Simulation summary

At the r2SCAN+rVV10 level, arsenopyrite-type RuSbTe in P21/c shows a volume of 22 Å³ per atom.

According to r2SCAN+D4, rhombohedral PCl17 in R3 has a calculated least direct gap of 2.51 eV.

At the GGA-PBE level, orthorhombic triuranium silicide (U3Si) in Pmmn shows a net magnetic moment of 0.0 μB per atom.

At the HSE level, trigonal silicon(IV) sulfide (SiS2) in P3121 shows a calculated band gap of 3.3 eV.

According to r2SCAN+rVV10, Tl3Au4Te3 in P21/m has a density of 10.43 g/cm³, an energy above competing phases of 18 meV/atom, a cohesive energy of 3.15 eV/atom and a states at Fermi level of 0.18 per eV per atom.

At the r²SCAN level, cubic CmB3C3 in Pm-3n shows a formation energy of -0.1 eV per atom.

At the r2SCAN+rVV10 level, cubic MgAu6Sb in Fm-3m shows a bulk modulus of 129 GPa.

According to PBEsol+DMFT at 600 K with a fixed double counting, MgCoZn in Imma has a magnetic ions' share of the states at the poorer edge of the gap by DMFT, taken as 0 if there is no gap or a wide band sets it of 0.0 %.

At the GGA-PBE level, tetragonal lithium hexafluorogermanate (Li2GeF6) in P42/mnm shows a volume of 11 Å³ per atom. In the lab, Li2GeF6 (P321) shows a volume of 10.48 Å³/atom (diffraction).

At the r2SCAN+rVV10 level, orthorhombic actinium mononitride (AcN) in Pnma shows a volume of 21 Å³ per atom.

At the r2SCAN+U level, β-lithium metatitanate shows a volume of 9 Å³ per atom. Experimentally, Li2TiO3 (C2/c) has a volume of 8.86 Å³/atom (diffraction).

According to r²SCAN, orthorhombic Au3In in Pmmn has a bulk modulus of 125 GPa.

According to a learned potential, harmonic, on a structure that the potential relaxed and DFT didn't, hexagonal ordered Ba0.5Sr0.5I2 in P-6 has a lowest optical phonon at Γ (negative if imaginary) by a learned potential of 15 cm⁻¹, a highest phonon at Γ without the LO shift by a learned potential of 140 cm⁻¹, a lowest phonon among the waves that double the cell (negative if imaginary) by a learned potential of 25 cm⁻¹, a most imaginary phonon (negative, or 0 if there is none) by a learned potential of 0 cm⁻¹, a top of the phonon spectrum by a learned potential of 146 cm⁻¹ and a mean phonon frequency by a learned potential of 75 cm⁻¹.

According to r²SCAN, hexagonal NaSrAs in P-62m has a density of 3.80 g/cm³, an energy above competing phases of -82 meV/atom and a cohesive energy of 2.98 eV/atom.

At the r2SCAN+U level, monoclinic NaNiRuO4 in P2/c shows a calculated least direct gap of 1.07 eV.

At the r²SCAN level, orthorhombic HfFe2P2 in Pnma shows a formation energy of -0.7 eV per atom.